Calculated properties

1. ThTc2Si2 (I4/mmm), under +1.6% of biaxial strain in the (001) plane (on the ordered crystal's own axes): PBEsol cell parameter a 4.259 Å, c 9.634 Å
2. pyrite-type osmium(IV) sulfide, substitutional phosphorus impurity at the sulfur site, on 1 of 32 sublattice sites: r²SCAN cell parameter a 5.644 Å, average distance from the impurity site to the 4 nearest atoms 2.322 Å, volume change per atom 0.284 %
3. orthorhombic titanium niobium oxide TiNbO4 (Cmmm): PBEsol cell parameter a 6.621 Å, lattice parameter b 6.756 Å, c 2.955 Å, volumetric mass density 5.144 g/cm^3, mean nearest-neighbor separation 1.983 Å, average distance from Ti to its 6 nearest neighbors 1.976 Å
4. rhombohedral zinc monosulfide (ZnS) (R3m): PBEsol cell parameter a 3.787 Å, c 37.19 Å [experimental value: a = 3.82, c = 37.44 Å (12R, hexagonal axes)]
5. lithium iodide (LiI), (110) surface slab, ~10 Å thick: PBEsol cell parameter a 4.174 Å, lattice parameter b 5.902 Å, mean nearest-neighbor separation 2.834 Å, thickness t measured between outermost atomic centres 8.481 Å
6. trigonal ordered Si0.5Ge0.5 (P3m1), substitutional antimony impurity at the germanium site (site 3 of 8), doped with 12.5% antimony: PBEsol cell parameter a 3.922 Å, c 26.51 Å, average distance from the impurity site to the 4 nearest atoms 2.693 Å, volume change per atom 4.035 %
7. orthorhombic rubidium oxide RbO (Immm): PBEsol cell parameter a 4.166 Å, lattice parameter b 5.932 Å, c 7.020 Å, volumetric mass density 3.885 g/cm^3, mean nearest-neighbor separation 2.148 Å, average distance from Rb to its 6 nearest neighbors 2.815 Å [experimental value: a = 4.201 Å (experimental cell quoted from Crystal Structures 1, on the paper's own axes), density 3.8 g/cm³]
8. monoclinic platinum palladium telluride PtPdTe4 (P21/c): PBEsol cell parameter a 6.597 Å, lattice parameter b 6.587 Å, c 6.568 Å
9. rhombohedral indium aluminum oxide InAlO3 (R3c): PBEsol cell parameter a 5.153 Å, c 13.37 Å, volumetric mass density 6.148 g/cm^3, mean nearest-neighbor separation 1.938 Å, separation of the closest pair of atoms 1.898 Å
10. tetragonal ordered HgS0.75Te0.25 (P-4m2), substitutional bismuth impurity at the mercury site (next to 4 S), doped with 12.5% bismuth: PBEsol cell parameter a 4.407 Å, c 11.92 Å, average distance from the impurity site to the 4 nearest atoms 2.719 Å, volume change per atom 4.660 %
11. tetragonal ordered In0.5Ga0.25Al0.25Sb (P-4m2), substitutional silicon impurity at the gallium site, on 1 of 4 sublattice sites: r²SCAN cell parameter a 4.512 Å, c 12.66 Å, average distance from the impurity site to the 4 nearest atoms 2.654 Å, volume change per atom 0.374 %
12. hexagonal ordered Hf0.5Zr0.5N (P-6m2), substitutional carbon impurity at the nitrogen site, doped with 12.5% carbon: PBE cell parameter a 3.184 Å, c 5.479 Å, average distance from the impurity site to the 6 nearest atoms 2.283 Å, volume change per atom 0.950 %
13. perovskite VRbF3: PBEsol cell parameter a 4.148 Å [experimental value: a = 4.182 Å (cubic perovskite)]
14. chalcopyrite silver selenogallate (I-42d), substitutional zinc impurity at the silver site, on 1 of 8 sublattice sites: PBE cell parameter a 6.014 Å, c 11.41 Å, average distance from the impurity site to the 4 nearest atoms 2.552 Å, volume change per atom 0.337 %
15. tetragonal lanthanum ruthenium silicide LaRuSi (P4/nmm): r²SCAN cell parameter a 4.247 Å, c 7.183 Å [experimental value: a = 4.211, c = 7.078 Å (diffraction)]
16. ZnTe (F-43m), Bi substituting for Te, 1 in 16: PBEsol cell parameter a 6.063 Å, average distance from the impurity site to the 4 nearest atoms 2.632 Å, volume change per atom 0.294 %
17. beta-gallium sesquiselenide (Cc), substitutional germanium impurity at the gallium site (site 1 of 2), doped with 25% germanium: r²SCAN cell parameter a 6.765 Å, lattice parameter b 11.82 Å, c 6.710 Å, average distance from the impurity site to the 4 nearest atoms 2.529 Å, volume change per atom 4.055 %
18. GeSi2N4 (Pm), C substituting for N (site 4 of 8), 4.17% C: PBEsol cell parameter a 7.758 Å, lattice parameter b 2.975 Å, c 7.765 Å, average distance from the impurity site to the 3 nearest atoms 1.833 Å, volume change per atom 0.749 %
19. rock-salt lead monoselenide (Fm-3m), substitutional phosphorus impurity at the selenium site, on 1 of 16 sublattice sites: r²SCAN cell parameter a 6.151 Å, average distance from the impurity site to the 6 nearest atoms 2.956 Å, volume change per atom -1.320 %
20. NaAuF4 (I4/mcm): PBE cell parameter a 5.783 Å, c 10.65 Å [experimental value: a = 5.64, c = 10.49 Å (diffraction)]
21. rhombohedral scandium orthoaluminate (ScAlO3) (R3c): PBEsol cell parameter a 5.064 Å, c 13.15 Å
22. trigonal SnTiS3Te (P3m1): PBE+D3(BJ) cell parameter a 3.603 Å, c 11.93 Å
23. rhombohedral GeSb2STe3 (R3m): rev-vdW-DF2 cell parameter a 4.184 Å, c 40.41 Å, volumetric mass density 5.945 g/cm^3, mean nearest-neighbor separation 2.917 Å, average interlayer distance d 13.47 Å
24. Mg2Zn3O5 (R3m), Cd substituting for Zn (site 2 of 3), 1 in 9: PBE cell parameter a 3.291 Å, c 40.28 Å, average distance from the impurity site to the 4 nearest atoms 2.199 Å, volume change per atom 2.242 %
25. monoclinic ordered Ga0.75Al0.25N (Pm): PBEsol cell parameter a 5.141 Å, lattice parameter b 3.164 Å, c 5.476 Å
26. CoAl7 (P-1): PBEsol cell parameter a 2.831 Å, lattice parameter b 4.695 Å, c 9.083 Å
27. orthorhombic ordered Ta0.5Nb0.5As0.5P0.5 (Imm2), substitutional zirconium impurity at the niobium site, on 1 of 9 sublattice sites: PBEsol cell parameter a 3.358 Å, lattice parameter b 3.404 Å, c 11.49 Å, average distance from the impurity site to the 6 nearest atoms 2.605 Å, volume change per atom 0.819 %
28. cubic Au3Li intermetallic (Pm-3m): PBEsol cell parameter a 3.982 Å, volumetric mass density 15.72 g/cm^3, mean nearest-neighbor separation 2.816 Å, separation of the closest pair of atoms 2.816 Å [experimental value: a = 3.973 Å (diffraction)]
29. Sn3SiO8 (R-3): PBE cell parameter a 6.977 Å, c 8.916 Å
30. rhombohedral metallic silver (Ag) (R-3m): PBE cell parameter a 2.913 Å, c 21.84 Å, volumetric mass density 10.04 g/cm^3, mean nearest-neighbor separation 2.913 Å, separation of the closest pair of atoms 2.913 Å [experimental value: Ag (phase not stated): density 10.5 g/cm³ (293 K, cubic)]
31. monoclinic ordered Mg0.5Zn0.5WO4 (P2): PBEsol cell parameter a 4.683 Å, lattice parameter b 5.698 Å, c 4.930 Å, volumetric mass density 7.389 g/cm^3, mean nearest-neighbor separation 1.881 Å, average distance from Zn to its 6 nearest neighbors 2.099 Å
32. Ta2VB6 (R-3m), Fe substituting for V, 1 in 4: PBE cell parameter a 5.304 Å, c 9.815 Å, average distance from the impurity site to the 12 nearest atoms 2.406 Å, volume change per atom 0.224 %